First-principles data

SevenNet-0 (machine-learned potential) predicts that Ba4HfZrNb2O12 (space group No. 123) has a bulk modulus of 153 GPa. MACE-MPA-0 (machine-learned potential) predicts that Pt3RuGe2Si2 (space group No. 6) (remark: without LO-TO splitting) has a highest zone-center phonon frequency of 354 cm⁻¹. optB88-vdW gives tetragonal SnO (biaxially strained by +1.5% in the (001) plane) a volume of 20 Å³ per atom. As measured, unstrained SnO (P4/nmm) has a volume of 17.46 Å³/atom (diffraction). DFT (PBEsol) gives tetragonal PbTiO3 (remark: doubtful) a lattice constant c of 4.191 Å. Experimentally, PbTiO3 (P4mm) has a = 3.9, c = 4.142 Å (tetragonal perovskite, 298 K, X-ray powder diffraction). DFT (PBE) predicts that NaAg2 (space group No. 227) (under an applied pressure of 2.5 GPa) has a density of states within about 0.2 eV of the Fermi level of 0.264 states/eV per atom. DFT (PBE) gives SnSi2Ge3 (space group No. 9) (remark: doubtful) a mean electron effective mass of 0.13 electron masses. GW (G₀W₀@PBE) gives CdZn3O4 (space group Cm) (+2% uniaxial strain along [100]) a calculated smallest direct gap of 1.018 eV. When CdZn3O4 (alloy, P63mc) is measured, the band gap is 2.46 eV (film, near-band-edge luminescence). DFT (PBE) predicts that ordered Ge0.3Si0.7 (space group No. 8) (-2.4% [010] uniaxial strain, lateral dimensions fixed) has an energy relative to the unstrained cell of 6.579 meV/atom and a uniaxial stress, positive in tension of -4.194 GPa. AM05 predicts that ZrCrN2 (space group P-6m2) has a volume of 10 Å³ per atom. DFT (PBE) gives SnSiGe2 (space group P3m1) (at 6 GPa) a density of states within about 0.2 eV of the Fermi level of 0.094 states/eV per atom. DFT (PBE) predicts that an ultrathin sheet of Mo2ReS3Se3 (in-plane εxx = εyy = -1%) has a density of states within about 0.2 eV of the Fermi level of 0.480 states/eV per atom, an energy relative to the unstrained cell of 2.395 meV/atom and a mean in-plane stress, positive in tension of -1.056 N/m. PBE+D3(BJ) gives InSe (space group No. 216) a volume of 34 Å³ per atom.